Calculated properties

Pb7S3Se4 (space group C2/m) by hybrid DFT (HSE06) -> calculated largest spacing between adjacent energy levels near the Fermi level 0.822 eV, calculated E_LUMO − E_HOMO 0.822 eV
CsTe2O6 (space group Fd-3m, No. 227), neutral nitrogen at an interstitial site (N_i), 36 atoms/cell by rMS-RPBEl -> D(E) averaged from about 0.4 eV below to about 0.4 eV above EF 0.076 states/eV per atom
BaSr15 (space group P4/mmm, No. 123), neutral strontium-site vacancy (V_Sr) (site 5 of 7), 32-atom cell, Sr-rich growth conditions by DFT (r2SCAN) -> E_f 1.16 eV
RuIrCo4 (space group Amm2, No. 38), (010) face, d_slab = 7.8 Å by hybrid DFT (HSE06) (remark: doubtful) -> workfunction 4.29 eV
Ba2HfNbO6 (space group I4/mmm, No. 139), substitutional phosphorus impurity at the oxygen site (P_O), 1 out of 18 by hybrid DFT (HSE06) -> D(E) averaged from about 0.4 eV below to about 0.4 eV above EF 0.170 states/eV per atom
IrGeP (space group Pmn21, No. 31), neutral germanium-on-iridium antisite defect (Ge_Ir), 24-atom supercell, referenced to the pure elements by DFT (LDA) (remark: doubtful: it includes the strain energy of another functional's geometry) -> E_f 3.22 eV
Cu2FeAlO4 (space group P-3m1), (11-20) surface, 7.0 Å film by BEEF-vdW (remark: doubtful: it includes the strain energy of another functional's geometry) -> surface energy 0.93 J/m²
Hf5In3 (space group P63/mcm, No. 193), substitutional tantalum impurity at the hafnium site (Ta_Hf) (8-fold site), 1 out of 20 by DFT (r2SCAN) -> D(E) averaged from about 0.4 eV below to about 0.4 eV above EF 0.734 states/eV per atom
SrPt2GaGe (space group P4/nmm), neutral Sr vacancy, 30-atom cell, from the pure elements by DFT (r2SCAN) -> E_f 3.61 eV
Zr2N2Se (space group P63/mmc, No. 194) by DFT (LDA) (remark: doubtful: it includes the strain energy of another functional's geometry) -> formation energy per atom -1.99 eV atom⁻¹
keithconnite (Pd20Te7), substitutional platinum impurity at the palladium site (Pt_Pd) (site 3 of 4), 1 out of 20 by BEEF-vdW (remark: doubtful: it includes the strain energy of another functional's geometry) -> energy of substitution 0.47 eV
NbPt9Zn2 (space group P4/mmm), neutral Pt vacancy (site 3 of 4), 24-atom cell, from the pure elements by PET-OMat-S (machine-learned potential) -> E_f 1.49 eV
CoPd5 (space group Cmmm, No. 65), (100) face, d_slab = 7.6 Å by DFT (LDA) -> workfunction 5.28 eV
Ca2MnBr6, neutral bromine-site vacancy (V_Br) (next to 3 Ca) in a sheet, 27-atom supercell, referenced to the pure elements by DFT (r2SCAN) -> E_f 4.91 eV
K2Pb2AsSb (space group P3m1, No. 156), neutral antimony self-interstitial (Sb_i), 24-atom supercell, referenced to the pure elements by BEEF-vdW (remark: doubtful: it includes the strain energy of another functional's geometry) -> E_f 1.97 eV
Mg2PdBi (space group P4/mmm), Li substituting for Mg, 1 in 16 by vdW-DF-cx (remark: doubtful: it includes the strain energy of another functional's geometry) -> energy of substitution 0.03 eV
Ti3Cu4Si2 (space group P-62m, No. 189), (10-10) face, d_slab = 15.7 Å by hybrid DFT (HSE06) (remark: doubtful: it includes the strain energy of another functional's geometry) -> surface energy 2.36 J/m²
ScHf4N4 (space group I4/m) by r2SCAN+D3(BJ)-ATM+SOC (remark: doubtful: it includes the strain energy of another functional's geometry) -> formation energy per atom -1.80 eV atom⁻¹
Fe5Pt3 (space group Cmmm, No. 65), substitutional copper impurity at the platinum site (Cu_Pt) (next to 8 Fe and 4 Pt), 1 out of 12 by DFT (PBEsol) -> energy of substitution 0.45 eV
As4Te3S3 (space group Cm) by DFT (LDA) (remark: doubtful) -> electron effective mass m* 0.24 m_e
In2Ga2SSe3 (space group Pm), neutral Se-on-S antisite (next to 3 Ga), 32-atom cell, from the pure elements by r2SCAN+D3(BJ) -> E_f 0.16 eV
Ca4IrO6 (space group R-3c), Zr substituting for Ca (6-fold site), 1 in 16 by SevenNet-l3i5 (machine-learned potential) -> energy of substitution -1.83 eV
orthorhombic iron(II) disulfide by DFT (PBEsol) -> mean atomic volume 13.1 Å³ per atom [lab value: volume 13.61 Å³/atom (diffraction)]
BaSrAg2P2 (space group P-3m1, No. 164), substitutional germanium impurity at the phosphorus site (Ge_P), 1 out of 8 by r2SCAN+rVV10 (remark: doubtful) -> M_tot per cell 0.467 Bohr magnetons, maximum local spin moment 0.081 Bohr magnetons